{"formula": "N4 Sn3", "sg": "I4̄3d", "xc": "PBE0@PBE", "calculated minimum direct energy gap [eV]": 1.057, "experiment": "N4 Sn3 (γ, spinel, Fd-3m): band gap 1.55 eV"}
{"formula": "ScGaN2", "sg": "P3m1", "case": "on the lattice of ScAlN2", "xc": "GW (G0W0@PBE)", "calculated minimum direct energy gap [eV]": 3.343}
{"formula": "Ge2 S1 Se1 Sn2 Te2", "sg": "Pm", "case": "+3% biaxial strain in the (001) plane, other dimensions held", "xc": "HSEsol", "calculated minimum direct energy gap [eV]": 1.099}
{"formula": "Al1 In1 N8 Sc6", "sg": "Pmmm", "case": "-1.5% uniaxial strain along [100]", "xc": "PBE", "calculated minimum direct energy gap [eV]": 0.493}
{"formula": "As1 Bi1", "sg": "P6₃mc", "xc": "revPBE", "calculated minimum direct energy gap [eV]": 0.846}
{"formula": "rock salt PbSe", "case": "-2% uniaxial strain along [111]", "xc": "HSE06@PBE", "calculated minimum direct energy gap [eV]": 0.725, "experiment": "unstrained PbSe (rocksalt, Fm-3m): smallest direct gap 0.29 eV (300 K, direct)"}
{"formula": "Ge1 S1", "case": "2D slab, -0.8% uniaxial strain in its plane, at right angles to a shortest lattice vector", "xc": "HSE06@PBE", "calculated minimum direct energy gap [eV]": 2.006}
{"formula": "O9 Pb3 Sn1 Ti2", "sg": "P4/mmm", "xc": "HSE06", "calculated minimum direct energy gap [eV]": 2.983}
{"formula": "Al2 In2 N5 Y1", "sg": "Cm", "case": "+2% uniaxial strain along [010], other dimensions held", "xc": "RPBE", "calculated minimum direct energy gap [eV]": 1.497}
{"formula": "Cd2 Mg1 S1 Se2", "sg": "P3̄m1", "xc": "PBE", "calculated minimum direct energy gap [eV]": 0.948}
{"formula": "Al3 As5 In3 P1", "sg": "P3m1", "xc": "HSE06@PBE", "calculated minimum direct energy gap [eV]": 1.370}
{"formula": "O2 Sn1 Zn1", "sg": "P4/nmm", "xc": "LDA", "calculated minimum direct energy gap [eV]": 1.505}
{"formula": "F6 Pt1 Zn1", "sg": "R3̄", "xc": "HSEsol", "calculated minimum direct energy gap [eV]": 4.056}
{"formula": "cubic SrHfO3", "sg": "Pm-3m", "xc": "r²SCAN", "calculated minimum direct energy gap [eV]": 4.667, "experiment": "SrHfO3 (Pnma): band gap 6.1 eV (film, spectroscopic ellipsometry)"}
{"formula": "ordered Mg₀.₂₅Zn₀.₇₅O", "sg": "P3m1", "case": "-1.5% biaxial strain in the (0001) plane", "xc": "r²SCAN", "calculated minimum direct energy gap [eV]": 1.530, "experiment": "Mg0.25Zn0.75O (alloy, wurtzite, P63mc): band gap 3.8 eV (film, 300 K, optical absorption)"}
{"formula": "ordered W₀.₅Mo₀.₅Te₂", "sg": "P6̄m2", "case": "+0.8% biaxial strain in the (0001) plane", "xc": "LDA", "calculated minimum direct energy gap [eV]": 0.948}